- Cu2Se2Tl in I4/mmm, #139, under uniaxial strain of -1.5% in the [100] direction: DFT (r2SCAN) c-axis length 14.39 Å, crystallographic density D_x 7.683 g/cc, mean nearest-neighbour distance 2.638 Å, shortest bond length from Se to its first coordination sphere 2.443 Å, first-shell Se bond distance (max.) 2.453 Å, mean strain normal to the load axis 0.449 % [measured: unstrained Cu2Se2Tl (I4/mmm): c = 14.01 Å (X-ray diffraction)]
- BaCaO6Ti2 in Pmm2, #25: DFT (PBEsol) (remark: doubtful) c-axis length 4.059 Å
- BaPbS2 in R-3m, #166, under uniaxial strain of -2% in the [11-20] direction: DFT (PBEsol) c-axis length 21.37 Å, crystallographic density D_x 5.912 g/cc, mean nearest-neighbour distance 3.030 Å, shortest bond length from Pb to its first coordination sphere 3.002 Å, first-shell Pb bond distance (max.) 3.023 Å, mean strain normal to the load axis 0.646 %
- Bi3In2Sb in P-6m2, #187, ε_biax = +3% in the (10-10) plane: DFT (PBE) c-axis length 12.42 Å, crystallographic density D_x 8.258 g/cc, mean nearest-neighbour distance 3.172 Å, shortest bond length from Sb to its first coordination sphere 3.172 Å, first-shell Sb bond distance (max.) 3.227 Å, strain perpendicular to the (10-10) plane -4.592 %
- MoSe3TeTi in P21/m, #11, under uniaxial strain of -1% in the [100] direction: rev-vdW-DF2 (remark: doubtful) c-axis length 12.55 Å
- F6GeKRb in P3m1, #156: DFT (PBE) (remark: doubtful) c-axis length 4.955 Å
- BiO2Tb2 in I4/mmm, #139, ε_biax = +1.5% in the (100) plane: DFT (PBE) c-axis length 13.86 Å, crystallographic density D_x 8.664 g/cc, mean nearest-neighbour distance 2.528 Å, shortest bond length from O to its first coordination sphere 2.250 Å, first-shell O bond distance (max.) 2.273 Å, strain perpendicular to the (100) plane -1.063 % [measured: unstrained BiO2Tb2 (ThCr2Si2 type, I4/mmm): a = 3.9, c = 13.326 Å (nominal starting composition Tb2O1.6Bi1.4, powder XRD Rietveld)]
- AsBaFZn in P4/nmm, #129, under uniaxial strain of -0.8% in the [100] direction: DFT (r2SCAN) c-axis length 9.594 Å, crystallographic density D_x 5.768 g/cc, mean nearest-neighbour distance 2.598 Å, shortest bond length from F to its first coordination sphere 2.626 Å, first-shell F bond distance (max.) 2.633 Å, mean strain normal to the load axis 0.218 % [measured: unstrained AsBaFZn (tetragonal ZrCuSiAs-type, P4/nmm): a = 4.238, c = 9.528 Å (300 K, powder XRD)]
- double perovskite CrFeLa2O6 in R-3, #148, under uniaxial strain of -3% in the [1-100] direction: DFT (PBEsol) c-axis length 13.49 Å, crystallographic density D_x 6.926 g/cc, mean nearest-neighbour distance 2.027 Å, shortest bond length from Cr to its first coordination sphere 1.930 Å, first-shell Cr bond distance (max.) 1.933 Å, mean strain normal to the load axis 1.345 %
- CoNiSi4 in P4/mmm, #123, under uniaxial strain of +0.75% in the [100] direction: DFT (PBE) c-axis length 5.340 Å, crystallographic density D_x 4.881 g/cc, mean nearest-neighbour distance 2.324 Å, shortest bond length from Si to its first coordination sphere 2.318 Å, first-shell Si bond distance (max.) 2.720 Å, mean strain normal to the load axis -0.201 %
- Fe2Mn9Pt in P4/mmm, #123, under uniaxial strain of +1.5% in the [100] direction: DFT (LDA) c-axis length 10.26 Å, crystallographic density D_x 10.60 g/cc, mean nearest-neighbour distance 2.399 Å, shortest bond length from Fe to its first coordination sphere 2.368 Å, first-shell Fe bond distance (max.) 2.473 Å, mean strain normal to the load axis -0.493 %
- S5Se3SnTaW2 in P3m1, #156, ε_biax = +1.6% in the (0001) plane: PBE+D3(BJ) (remark: doubtful: the k-mesh, or the interpolation on it, may be too coarse) c-axis length 24.65 Å, crystallographic density D_x 7.300 g/cc, mean nearest-neighbour distance 2.512 Å, strain perpendicular to the (0001) plane -1.195 %